LiAu5 intermetallic (P2/m)
functional: GGA-PBEsol
remark: doubtful
lattice constant a: 3.938 angstrom

yttrium lithium oxide (YLiO2) (P63/mmc)
functional: HSE
lattice constant a: 3.464 angstrom
unit-cell edge length c: 11.48 angstrom
crystal density: 3.558 g/cm³
average nearest-neighbor distance ⟨dNN⟩: 1.898 angstrom
measured: YLiO2 (phase not stated): density 4.12 g/cm³

In4SbSe3 (I4/mmm)
functional: r²SCAN
lattice constant a: 5.926 angstrom
unit-cell edge length c: 11.77 angstrom
crystal density: 6.572 g/cm³
average nearest-neighbor distance ⟨dNN⟩: 2.927 angstrom
d_min(Se–first shell): 2.893 angstrom
longest Se bond length in the first coordination shell: 2.963 angstrom

Ir2Ni2Cu2AlGa5 (I4mm), at 16 GPa
functional: r²SCAN
lattice constant a: 4.132 angstrom
unit-cell edge length c: 16.91 angstrom
crystal density: 11.56 g/cm³
average nearest-neighbor distance ⟨dNN⟩: 2.477 angstrom
d_min(Ni–first shell): 2.438 angstrom
longest Ni bond length in the first coordination shell: 2.922 angstrom

C2N2Se3 (Pnma), at 1 GPa
functional: r²SCAN+D3(BJ)
lattice constant a: 9.748 angstrom
b: 13.13 angstrom
unit-cell edge length c: 4.321 angstrom
crystal density: 3.470 g/cm³
average nearest-neighbor distance ⟨dNN⟩: 1.523 angstrom
d_min(Se–first shell): 1.831 angstrom
measured: C2N2Se3 (Pnma): a = 10.054, b = 13.332, c = 4.454 Å (125 K, diffraction, on the paper's own axes)

Pd5GaP (P4/mmm)
functional: r²SCAN
lattice constant a: 3.899 angstrom
unit-cell edge length c: 6.795 angstrom
crystal density: 10.18 g/cm³
average nearest-neighbor distance ⟨dNN⟩: 2.510 angstrom
measured: a = 3.871, c = 6.735 Å (tetragonal)

titanium tin oxide (Ti3SnO8) (P2), ε_[100] = +0.75%, uniaxial
functional: r²SCAN
lattice constant a: 4.639 angstrom
b: 5.576 angstrom
unit-cell edge length c: 4.971 angstrom
crystal density: 5.040 g/cm³
average nearest-neighbor distance ⟨dNN⟩: 1.907 angstrom
d_min(Ti–first shell): 1.863 angstrom

SrPd5Ga2 intermetallic (Immm)
functional: r²SCAN
lattice constant a: 3.987 angstrom
b: 7.077 angstrom
unit-cell edge length c: 10.13 angstrom
crystal density: 8.818 g/cm³
average nearest-neighbor distance ⟨dNN⟩: 2.547 angstrom
d_min(Sr–first shell): 3.295 angstrom